* La6Rh5 (space group Amm2): r²SCAN magnetic moment 0.00 μB per atom
* HgScO2 (space group P2/m): HSE06 magnetic moment 0.00 μB per atom
* Nb₄SbO₈(PO₄)₃ (space group P4̄): rev-vdW-DF2 magnetic moment 0.00 μB per atom
* MoHg₆P₁₃Te (space group P3̄): r²SCAN+rVV10 magnetic moment 0.00 μB per atom
* VFe₃B₄ (space group Pmm2): r²SCAN magnetic moment 0.78 μB per atom
* AgBiO₂ (space group R3̄m): r²SCAN magnetic moment 0.00 μB per atom
* cubic Laves phase ScFe₂: PBEsol magnetic moment 0.83 μB per atom; vs observed: ScFe2 (P63/mmc): net moment 0.773 μB/atom (at 4 K, from magnetisation isotherms, on a powder)
* HfVOs (space group Imma): r²SCAN magnetic moment 0.00 μB per atom
* Na₄Si₃B₃O₁₂Br (space group P4̄3n): r²SCAN+rVV10 magnetic moment 0.00 μB per atom
* GeSi₁₇C₁₈ (space group Cm): HSE06+D3 magnetic moment 0.00 μB per atom
* BaSnF6 (space group R-3): r²SCAN+rVV10 magnetic moment 0.00 μB per atom
* In₃GaSe₃ (space group Pnnm): r²SCAN+rVV10 magnetic moment 0.00 μB per atom
* Co₁₆MoO₄(TeO₆)₄(TeO₃)₃ (space group P1): r²SCAN+U+rVV10 magnetic moment 0.00 μB per atom
* In3Ga3Al2As8 (space group I-43m): r²SCAN+rVV10 magnetic moment 0.00 μB per atom
* Mg₂Nb₂CSe₂Cl₂ (space group P3̄m1): optB86b-vdW magnetic moment 0.00 μB per atom
* GaGeSe₄ (space group I4̄2m): r²SCAN+rVV10 magnetic moment 0.00 μB per atom
* Sb2P3N7 (space group P-421m): r²SCAN+rVV10 magnetic moment 0.00 μB per atom
* HfTa₃Ni₂ (space group Fmm2): r²SCAN magnetic moment 0.00 μB per atom
* GaNb₃O₆ (space group P6₃/mcm): r²SCAN magnetic moment 0.00 μB per atom
* Ti₂Mo₂Al (space group R3̄m): r²SCAN magnetic moment 0.00 μB per atom
* Be₂Sn₃Se₃S₃Cl₄ (space group P1̄): r²SCAN magnetic moment 0.00 μB per atom
* GeNb5WSeS6 (space group Pm): r²SCAN magnetic moment 0.00 μB per atom
* LaBiAl2O6 (space group R3): r²SCAN magnetic moment 0.00 μB per atom
* TiSiS (space group I4/mmm): r²SCAN (remark: the magnetic order is undecided) magnetic moment 0.08 μB per atom